compound & symmetry & case & method & mean atomic volume [Å^3/atom] & measured \\
\hline
Na2CaGeCl6 & R3 & at 1 GPa & DFT-r2SCAN & 25 & - \\
Zn$_2$SnGeN$_4$ & Pc, monoclinic & - & DFT-r2SCAN & 12 & - \\
NbMo & Pm$\bar{3}$m, cubic & - & DFT (LDA) & 16 & - \\
Cs$_2$NaRhCl$_6$ & Fm$\bar{3}$m, cubic & - & PBEsol0 & 26 & - \\
K$_2$GaScO$_4$ & P2/m, monoclinic & - & DFT-r2SCAN & 13 & - \\
Ag$_3$TiF$_7$ & Cm, monoclinic & - & DFT-r2SCAN & 14 & - \\
elpasolite Cs$_2$KCuF$_6$ & - & -1.6% isotropic strain within the (111) plane & DFT-r2SCAN & 18 & - \\
GaAlP$_2$ & R3m, rhombohedral & - & AM05 & 20 & - \\
SiP & P-3m1 & - & rev-vdW-DF2 & 21 & SiP (Cmc21): volume 20.64 Å³/atom (293 K, diffraction) \\
CdAl$_2$GeSbAs$_3$ & Cm, monoclinic & - & DFT (LDA) & 25 & - \\
CuAl2-type Ta$_2$Ni & - & -2% isotropic strain within the (100) plane & r2SCAN+SOC & 15 & unstrained Ta2Ni (I4/mcm): volume 15.69 Å³/atom (diffraction) \\
ThCdNAs & R-3m & - & SevenNet-0+D3(BJ) (machine-learned potential) & 20 & - \\